Computed values

| Compound | Space group | Case | Method | Remark | Result | experiment |
|---|---|---|---|---|---|---|
| ordered Cd0.5Zn0.5S0.5Se0.5 | No. 156 | uniaxial strain ε = -0.8% along [0001] | PET-OMat-S (machine-learned potential) | - | lowest optical phonon at the zone centre (negative if imaginary) 47.25 cm⁻¹ | - |
| WN | No. 186 | - | DFT-PBE | doubtful: it includes the strain energy of another functional's geometry | formation energy -0.39 eV/atom | WN (phase not stated): formation enthalpy -24 kJ/mol |
| BaH2 | No. 194 | - | SevenNet-l3i5+D3(BJ) (machine-learned potential) | - | formation energy -0.54 eV/atom | BaH2 (Pnma): formation enthalpy -171.2 kJ/mol, or -0.5915 eV/atom (298 K) |
| Na6MnCl8 | Fm-3m | -1.5% uniaxial strain along [110] | DFT-PBEsol | doubtful | electron effective mass 6.82 m_e | - |
| Sc2In2AlGaN6 | Cm | - | PET-OMat-S (machine-learned potential) | - | volume 13.8 Å³/atom | - |
| Hg2ZnTe3 | C2 | -0.5% uniaxial strain along [001] | PBE0@PBE | - | calculated smallest direct gap 1.704 eV | - |
| Ga4PN3 | No. 215 | with the lattice vectors of Ga4AsN3 | DFT-PBEsol | - | shear modulus (Hill average) 79.37 GPa; Young's modulus (Hill average) 196.4 GPa; elastic constant C11 195.5 GPa; elastic constant C12 89.35 GPa; elastic constant C44 103.9 GPa | - |
| PbSnO2 | R3m | +1.5% biaxial strain in the (0001) plane | DFT (LDA) | - | volume 17.7 Å³/atom | - |
| Cr3Al4C6 | No. 166 | - | DFT-PBE | - | volume 10.2 Å³/atom | - |
| cubic perovskite PbSnO3 | Pm-3m | - | GW (G0W0 from PBE) | - | calculated band gap 2.20 eV | PbSnO3 (Fd-3m): band gap 2.8 eV (powder, UV-vis diffuse reflectance) |
| YCl | - | sheet, -1.2% biaxial strain in its plane | DFT-PBE | - | density of states within about 0.2 eV of the Fermi level 1.487 states/eV per atom | - |
| Si4Ge3C | No. 215 | biaxial ε∥ = +2%, (111) plane | GFN1-xTB (tight binding) | - | volume 20.0 Å³/atom | - |
| SnWS2Se2 | No. 8 | - | optB88-vdW | - | calculated band gap 0.00 eV | - |
| CsCl-type ZnTi | - | - | DFT-PBEsol | - | volume 14.9 Å³/atom | - |
| Ni5AuZn6 | Pmmm | +2% biaxial strain in the (100) plane | DFT-PBEsol | - | volume 12.2 Å³/atom | - |
| Sn2Au3Cu3 | No. 38 | - | PET-OMat-S (machine-learned potential) | - | volume 17.5 Å³/atom | - |